compound, symmetry, system, method, remark, result, measured
monoclinic Nb₂CoAl₄, Cm, FM, DFT-HSE06, -, computed bandgap 0.0 eV, -
orthorhombic MgCd₃S₃Se, Pmmm, -, DFT-HSE06, -, first-shell S bond distance (max.) 2.770 angstrom, -
RbK2Tl3I6, C2/m, -, vdW-DF-C09, -, hole effective mass mh* harmonically averaged over directions 1.165 m0, -
tetragonal In₄As₃Sb, P4̄m2, -, DFT-r2SCAN, -, bulk modulus K 53 GPa, -
CrB3, R-3m, on the lattice of MoB3, SevenNet-0 (machine-learned potential), -, bulk modulus K 84 GPa, -
C12H8N2Se4, P-1, -, r2SCAN+D3(BJ)-ATM, -, heat of formation 0.1 eV atom⁻¹, -
hexagonal BaO, P6₃mc, -, optB88-vdW, -, mean atomic volume 24 Å^3/atom, -
hexagonal VGe₂, P6₂22, -, DFT-PBEsol, -, average DOS within approximately ±0.2 eV of the Fermi level 0.629 states/eV per atom, -
BaLuAuS2Te, Cmcm, -, PET-MAD-S 1.6+D3(BJ) (machine-learned potential), without LO-TO splitting, highest-frequency Γ mode without LO–TO splitting 270 cm-1, -
hexagonal W₂MoS₄Se₂, P6̄m2, -, DFT-r2SCAN, doubtful: it includes the strain energy of another functional's geometry, heat of formation -0.8 eV atom⁻¹, -
Zn7Cu, Fmmm, -1.5% biaxial strain in the (010) plane, DFT-PBEsol, "doubtful: the k-mesh, or the interpolation on it, may be too coarse", average DOS within approximately ±0.2 eV of the Fermi level 0.301 states/eV per atom, -
C6H2B2Cl2O4, P-1, -, HSE06+D3(BJ), -, computed min. direct gap 4.584 eV, -
gamma-TeO₂, P2₁2₁2₁, "under uniaxial strain of +2% in the [001] direction, other dimensions fixed", DFT-HSE06, "doubtful: a control may not isolate what it is meant to, or may not be quite as described", computed min. direct gap 4.632 eV, "unstrained TeO2 (alpha-TeO2 (paratellurite), P41212): smallest direct gap 3.79 eV (powder, diffuse reflectance spectroscopy)"
rhombohedral Na₂CuSnCl₆, R3, -, DFT-HSE06, -, average DOS within approximately ±0.2 eV of the Fermi level 0.176 states/eV per atom, -
L10 FePd, -, 120° spiral magnetic order, DFT-PBEsol, -, net magnetic moment μ 0.0 μB/atom, "FePd (disordered fcc, Fm-3m): saturation moment per atom 1.5 μB (298 K, atomically disordered)"
CoPtPb8, C222, -, DFT-PBEsol, -, mean atomic volume 26 Å^3/atom, -
rhombohedral Zn₆S₃Se₂Te, R3m, -, Stillinger-Weber (force field), -, mean atomic volume 22 Å^3/atom, -
tetragonal TiCoPtZn, I4̄m2, -, DFT-r2SCAN, -, net magnetic moment μ 0.0 μB/atom, -
ScSbSe₃, -, "ultrathin sheet, -0.8% in-plane biaxial strain", DFT-r2SCAN, without LO-TO splitting, highest-frequency Γ mode without LO–TO splitting 286 cm-1, -
monoclinic MnNi₂, C2/m, [010] axis strained uniaxially by +2.25%, DFT-PBEsol, -, net magnetic moment μ 0.0 μB/atom, -
Hg2Cd6S7Se, P3m1, -, DFT-HSE06, -, computed min. direct gap 1.304 eV, -
orthorhombic CuC₂N₃, Pnma, -, DFT-PBEsol, doubtful, hole effective mass mh* harmonically averaged over directions 1.112 m0, -
full-Heusler NbNi₂Sn, -, -, DFT-r2SCAN, -, bulk modulus K 188 GPa, -
monoclinic Y₄GaAlN₆, C2/m, in the Y₄GaScN₆ lattice, DFT-HSE06, -, mean distance to the closest neighbouring atom 2.255 angstrom; ⟨d⟩ from the Al site to its 6 NNs 2.237 angstrom, -